compound  symmetry  system  method  remark  result  expt.
CuAlF4  P-43m  -  PBEsol  doubtful: the cell is unstable against strain in DFT  elastic constant C11 63.08 GPa; elastic constant C12 59.23 GPa; elastic constant C44 -51.58 GPa  -
Ca4Hf3O10  I4/mmm  -  LAK  -  harmonic average of the effective mass of holes over crystal directions 1.407 m_0  -
tetragonal CsAuBr3 perovskite  -  -2.4% equibiaxial strain in (001)  revTPSS  -  harmonic average of the effective mass of holes over crystal directions 0.134 m_0; elastic strain energy 5.606 meV/atom; mean in-plane normal stress in the tension-positive convention -1.140 GPa  -
Ta3In2S6  R32  -  HSE06  doubtful: it relaxed to a cell whose proportions differ from the given one's by over 8%  average volume per atom 22.8 Å3/atom  -
TiIr  P4/mmm  +1.6% uniaxial deformation along [110]  r²SCAN+rVV10  -  average volume per atom 14.9 Å3/atom  unstrained TiIr (P4/mmm): volume = 15.21 Å³/atom (diffraction)
NbWMn4  P-3m1  +3% biaxial strain in the (0001) plane  PBEsol  doubtful: the average over energy may be far from the value at the Fermi level itself, and can even change the other way  electronic density of states near the Fermi level (within about 0.4 eV) 1.448 states/eV per atom  -
Sc6CuTeSe  P-62c  -  PBEsol  -  average volume per atom 20.2 Å3/atom  -
FrLiHgS2  I-4m2  same cell size and shape as FrLiHgSe2  HSE06  -  mean nearest-neighbor separation 2.879 Å; average S-site bond length (4 nearest neighbors) 2.614 Å  -